Simulation summary

When Al1 B1 In2 N4 in Pm is calculated with r2SCAN, the lattice constant a is 5.018 Å, the lattice constant b is 3.198 Å, the lattice constant c is 5.711 Å, the density is 5.863 g/cm³, the mean distance to the nearest neighbour is 1.799 Å and the β of the conventional cell is 91.52 °.

When As1 Ge1 Ni1 Zr1 in P4/nmm is calculated with PBEsol, the lattice constant a is 3.715 Å, the lattice constant c is 9.108 Å, the density is 7.859 g/cm³, the mean distance to the nearest neighbour is 2.537 Å, the shortest distance from Ge to its first shell of neighbours is 2.627 Å and the longest distance from Ge to its first shell of neighbours is 2.868 Å.

When F3 Ga1 H3 N1 in Aem2 ((010) plane strained biaxially by +1.5%) is calculated with r2SCAN, the lattice constant a is 5.537 Å, the lattice constant b is 5.396 Å, the lattice constant c is 9.766 Å, the density is 3.272 g/cm³, the mean distance to the nearest neighbour is 1.461 Å and the shortest distance from F to its first shell of neighbours is 1.858 Å. Measurements on F3 Ga1 H3 N1 (Aem2) find a = 5.446, b = 5.446, c = 9.866 Å (diffraction, on the paper's own axes).

We ran HSE06 on Ag1 O4 V1 Zn1 in I-4 and found that its lattice constant a is 5.177 Å, its lattice constant c is 8.205 Å, its density is 4.352 g/cm³ and its mean distance to the nearest neighbour is 1.839 Å.

We ran rVV10 on C20H12N4NiS8 in P-1 (P = 3 GPa) and found that its lattice constant a is 5.552 Å, its lattice constant b is 7.180 Å, its lattice constant c is 12.86 Å, its density is 2.109 g/cm³, its mean distance to the nearest neighbour is 1.306 Å and its shortest distance from C to its first shell of neighbours is 1.090 Å.

When Al1 Fe2 Ga1 Ir4 in P4/mmm is calculated with PBEsol, the lattice constant a is 4.229 Å, the lattice constant c is 5.986 Å, the density is 15.16 g/cm³ and the mean distance to the nearest neighbour is 2.588 Å.

We ran PBEsol on Ce1 Ni1 Si1 in I41md and found that its lattice constant a is 3.955 Å, its lattice constant c is 13.94 Å, its density is 6.913 g/cm³ and its mean distance to the nearest neighbour is 2.537 Å.

We ran r2SCAN on Al7 Nb2 Ni2 Ta1 in Cm and found that its lattice constant a is 13.53 Å, its lattice constant b is 5.394 Å, its lattice constant c is 4.938 Å, its density is 6.216 g/cm³, its mean distance to the nearest neighbour is 2.648 Å and its β of the conventional cell is 94.08 °.

When As1 Au1 Sr1 in P-6m2 is calculated with r2SCAN, the lattice constant a is 4.480 Å, the lattice constant c is 12.87 Å, the density is 8.004 g/cm³, the mean distance to the nearest neighbour is 2.837 Å, the shortest distance from Sr to its first shell of neighbours is 3.333 Å and the longest distance from Sr to its first shell of neighbours is 3.396 Å.

When Hf2 In1 V1 in P4/mmm ((001) plane strained biaxially by +0.5%) is calculated with r2SCAN, the lattice constant a is 3.405 Å, the lattice constant c is 6.793 Å, the density is 11.02 g/cm³, the mean distance to the nearest neighbour is 2.896 Å, the shortest distance from Hf to its first shell of neighbours is 2.841 Å and the longest distance from Hf to its first shell of neighbours is 3.405 Å.

When Ba1 Co1 H6 Na1 in F-43m is calculated with HSE06, the lattice constant a is 7.562 Å, the density is 3.461 g/cm³ and the mean distance to the nearest neighbour is 1.803 Å.

When C16H2Br2F10N4 in P-1 is calculated with HSE06+D3, the lattice constant a is 4.980 Å, the lattice constant b is 8.713 Å, the lattice constant c is 10.22 Å, the density is 2.300 g/cm³, the mean distance to the nearest neighbour is 1.342 Å and the shortest distance from C to its first shell of neighbours is 1.081 Å. In the lab, it shows a = 4.959, b = 8.559, c = 10.259 Å (single crystal, 100 K, single-crystal X-ray diffraction, on the paper's own axes).

We ran r²SCAN+D3(BJ) on 6R-tantalum(IV) selenide (P = 3 GPa) and found that its lattice constant a is 3.429 Å, its lattice constant c is 36.49 Å, its density is 9.089 g/cm³, its mean distance to the nearest neighbour is 2.575 Å, its shortest distance from Se to its first shell of neighbours is 2.573 Å and its longest distance from Se to its first shell of neighbours is 2.580 Å. Experiment gives TaSe2 (6R, R3m) at ambient pressure a = 3.456 Å. Experiment gives TaSe2 (α) at ambient pressure a density of 8.6 g/cm³.

When Ni1 O1 Zr3 in Cmcm ((010) plane strained biaxially by +1.5%) is calculated with r2SCAN, the lattice constant a is 3.385 Å, the lattice constant b is 10.82 Å, the lattice constant c is 8.921 Å, the density is 7.084 g/cm³, the mean distance to the nearest neighbour is 2.379 Å and the shortest distance from Ni to its first shell of neighbours is 2.662 Å.

When LiNbRhAl in F-43m is calculated with HSE06, the lattice constant a is 6.095 Å, the density is 6.739 g/cm³ and the mean distance to the nearest neighbour is 2.639 Å.

We ran PBEsol on TaCo2 in Fd-3m (at 12 GPa) and found that its lattice constant a is 6.554 Å, its density is 14.10 g/cm³, its mean distance to the nearest neighbour is 2.451 Å, its shortest distance from Ta to its first shell of neighbours is 2.717 Å, its longest distance from Ta to its first shell of neighbours is 2.838 Å and its change in volume is -3.967 %. Experimentally, TaCo2 (α, MgZn2 type, P63/mmc) at ambient pressure has a density of 12.73 g/cm³ (X-ray density, X-ray diffraction). Experimentally, TaCo2 (MgCu2 type (C15), Fd-3m) at ambient pressure has a = 6.759 Å (X-ray diffraction).

When Fe1 H1 O1 Se1 in Pm ((010) plane strained biaxially by -3%) is calculated with r2SCAN, the lattice constant a is 5.735 Å, the lattice constant c is 5.887 Å, the density is 4.743 g/cm³, the mean distance to the nearest neighbour is 1.616 Å, the shortest distance from Fe to its first shell of neighbours is 1.805 Å and the strain normal to the (010) plane is 1.719 %.

We ran r2SCAN on FeAu in P4/mmm and found that its lattice constant a is 2.779 Å, its lattice constant c is 3.896 Å, its density is 13.96 g/cm³, its mean distance to the nearest neighbour is 2.767 Å and its shortest distance from Au to another atom is 2.767 Å.

When In2 Pu1 in Cmmm ((100) plane strained biaxially by +2.25%) is calculated with PBEsol (remark: not the ground state), the lattice constant a is 4.985 Å, the lattice constant b is 9.017 Å, the lattice constant c is 3.222 Å, the density is 10.86 g/cm³, the mean distance to the nearest neighbour is 3.013 Å and the shortest distance from Pu to its first shell of neighbours is 3.222 Å.

When Hg1 Se1 Te2 Zn2 in C222 is calculated with r2SCAN, the lattice constant a is 4.258 Å, the lattice constant b is 7.450 Å, the lattice constant c is 9.804 Å, the density is 7.107 g/cm³ and the mean distance to the nearest neighbour is 2.651 Å.

We ran r2SCAN on Mg1 S6 Se1 Zn6 in R3m ((0001) plane strained biaxially by +1%) and found that its lattice constant a is 3.901 Å, its lattice constant c is 65.92 Å, its density is 3.945 g/cm³, its mean distance to the nearest neighbour is 2.352 Å, its shortest distance from S to its first shell of neighbours is 2.330 Å and its longest distance from S to its first shell of neighbours is 2.451 Å.

When Co2 Mn1 Zn3 in Cmmm is calculated with PBEsol, the lattice constant a is 3.617 Å, the lattice constant b is 10.84 Å, the lattice constant c is 3.667 Å, the density is 8.519 g/cm³, the mean distance to the nearest neighbour is 2.544 Å and the shortest distance from Co to its first shell of neighbours is 2.554 Å.

When Ge2 Pb1 Si1 in Pmm2 ((001) plane strained biaxially by -1.5%) is calculated with r2SCAN, the lattice constant a is 4.108 Å, the lattice constant b is 4.111 Å, the lattice constant c is 12.17 Å, the density is 6.147 g/cm³, the mean distance to the nearest neighbour is 2.499 Å and the shortest distance from Si to its first shell of neighbours is 2.435 Å.

We ran PBEsol on Ag1 Na2 P1 in Cmcm and found that its lattice constant a is 8.637 Å, its lattice constant b is 7.070 Å, its lattice constant c is 5.548 Å, its density is 3.624 g/cm³ and its mean distance to the nearest neighbour is 2.688 Å.